First-principles data

Q: What does PET-OMat-S (machine-learned potential) give for Sn2GeSi5 (space group R3m, #160) (+1% equibiaxial strain in (100))?
A: The volume is 24.8 Å³/atom.

Task: estimate the r2SCAN result for tetragonal WO3 (space group P4/nmm, #129).
Answer: volume 13.9 Å³/atom
In the lab, WO3 (P4/nmm) shows a volume of 13.83 Å³/atom (diffraction).

Task: estimate the PET-MAD-S 1.6 (machine-learned potential) result for AuIn3 (space group C2/m, #12) (-2.25% equibiaxial strain in (001)) (remark: doubtful: it relaxed to a cell whose proportions differ from the given one's by over 8%).
Answer: volume 24.3 Å³/atom

Q: What does rigid-ion Morse (force field) give for MgCaO2 (space group R-3m, #166) (+2% equibiaxial strain in (11-20))?
A: The volume is 11.8 Å³/atom.